DFT results

crystal & symmetry & system & method & V/N [A^3/atom] & lab value \\
\hline
tetragonal Ir$_{8}$MoCr & P4/m, No. 83 & - & PBEsol & 13.9 & - \\
orthorhombic Hf$_{4}$N & Cmmm, No. 65 & - & HISS & 18.6 & - \\
double perovskite barium magnesium tungstate & - & - & r2SCAN & 13.4 & volume 13.32 Å³/atom (diffraction) \\
trigonal AlIn$_{5}$P$_{4}$Sb$_{2}$ & P3m1, No. 156 & - & PBEsol & 27.4 & - \\
rutile WO2 & P42/mnm & +0.5% biaxial strain in the (100) plane & WC & 11.1 & unstrained WO2 (P21/c): volume 11.09 Å³/atom (diffraction) \\
hexagonal Sn$_{2}$GaFe$_{3}$ & P6/mmm, No. 191 & - & r2SCAN & 17.1 & - \\
orthorhombic tantalum dioxide fluoride & Imma, No. 74 & - & PET-OMAD-S (machine-learned potential) & 15.2 & - \\
Ga2AlSb3 & Cm & - & MACE-MPA-0 (machine-learned potential) & 29.8 & - \\
TiNbCuAl5 & P4/mmm & - & r2SCAN+rVV10 & 15.4 & - \\
cubic Nb$_{3}$V & Fm-3m, No. 225 & - & PBEsol+SOC & 16.4 & - \\
TiWMo2Si8 & P4/mmm & - & PET-OMat-S (machine-learned potential) & 13.8 & - \\
triclinic Cu$_{2}$TlKBr$_{3}$Cl & P1, No. 1 & - & PBEsol & 28.7 & - \\
BaZnTe2O7 & Ama2 & -1% biaxial strain in the (001) plane & r2SCAN+D3(BJ)+SOC & 13.8 & unstrained BaZnTe2O7 (Ama2): volume 14.12 Å³/atom (296 K, diffraction) \\
tetragonal GaPd$_{2}$Sc & P4/mmm, No. 123 & - & optB88-vdW & 16.5 & GaPd2Sc (Fm-3m): volume 15.97 Å³/atom (diffraction) \\
Sc3NiAu2 & P4/mmm & - & PBEsol & 17.7 & - \\
HgSbP & R3m & - & PBEsol & 24.8 & - \\
rhombohedral In$_{4}$PSb$_{3}$ & R3m, No. 160 & (0001) biaxial strain, ε = -1.5% & PET-OMAD-S (machine-learned potential) & 31.5 & - \\
cubic GaNiTa & F-43m, No. 216 & - & PET-OMat-S (machine-learned potential) & 15.8 & - \\
1T-niobium(IV) telluride & P-3m1, No. 164 & -1% strain applied along the [1-100] axis & HSE06+D3(BJ) & 23.9 & unstrained NbTe2 (C2/m): volume 26.20 Å³/atom (diffraction) \\
rhombohedral Zn$_{6}$CdS$_{7}$ & R3m, No. 160 & - & r2SCAN & 20.3 & - \\
RuPdZn2 & Fm-3m & - & PBEsol & 13.4 & - \\
MoTaNb2C2 & P3m1 & - & PET-OMAD-S (machine-learned potential) & 13.3 & - \\
tetragonal In$_{3}$ZnRh$_{4}$V$_{4}$ & I4mm, No. 107 & - & PBEsol & 15.7 & - \\
ferroelectric sodium nitrite & - & - & rVV10 & 12.9 & volume 13.83 Å³/atom (diffraction) \\
tetragonal Li$_{3}$NaO$_{2}$ & P-4m2, No. 115 & - & r2SCAN & 9.5 & - \\
BaAu & P63/mmc & - & SG4 & 33.3 & BaAu (Pnma): volume 32.83 Å³/atom (diffraction) \\
monoclinic BiBa & C2/m, No. 12 & - & SG4 & 40.3 & - \\
tetragonal La$_{2}$AsSb & P4/mmm, No. 123 & - & HSE06 & 32.3 & - \\
monoclinic PbSn$_{3}$S$_{2}$Se$_{2}$ & C2/m, No. 12 & - & PBEsol & 25.5 & - \\
LaCo2B2 & I4/mmm & at 12 GPa & optB88-vdW & 12.4 & - \\
NbTi2Ru & P4/mmm & - & r2SCAN+rVV10 & 15.9 & - \\
tetragonal TaScP$_{2}$ & P4/mmm, No. 123 & - & PBEsol & 16.5 & - \\